{"formula": "Pt6Co5Si", "sg": "Cmmm", "xc": "PBEsol", "magnetic moment [Bohr magnetons per atom]": 0.89}
{"formula": "Cr2Mn3Al", "sg": "P4/mmm", "case": "+1.5% biaxial strain in the (100) plane", "xc": "MACE-MPA-0 (machine-learned potential)", "mean atomic volume [Å³ per atom]": 12.0}
{"formula": "orthorhombic CaEuFe4Si4", "sg": "No. 65", "case": "-3% biaxial strain in (010), no Poisson relaxation", "xc": "r²SCAN", "remark": "doubtful: it relaxed to a cell whose proportions differ from the given one's by over 8%", "magnetic moment [Bohr magnetons per atom]": 1.50}
{"formula": "FeSeSN3Cl2", "sg": "P-1", "xc": "TASK", "largest local magnetic moment (spin contribution) [μ_B]": 3.273}
{"formula": "triclinic Mg3CuTi4N8", "sg": "No. 1", "xc": "PBEsol", "remark": "doubtful: it relaxed to a cell whose proportions differ from the given one's by over 8%", "mean atomic volume [Å³ per atom]": 11.2}
{"formula": "Cd2Si2PAs3", "sg": "Cm", "case": "P1 order with 50% unlike pairs", "xc": "PET-OMat-S (machine-learned potential)", "aggregate shear-wave velocity V_S [km s⁻¹]": 2.386, "Debye temperature derived from elastic moduli [K]": 273.5}
{"formula": "tetragonal Ca2NiN2", "sg": "No. 139", "xc": "r²SCAN", "mean atomic volume [Å³ per atom]": 15.4, "measured": "volume = 15.56 Å³/atom (297 K, diffraction)"}
{"formula": "tetragonal Tl2MoBr5I", "sg": "No. 107", "xc": "mBEEF", "remark": "doubtful: it includes the strain energy of another functional's geometry", "enthalpy of formation [eV per atom]": -0.81}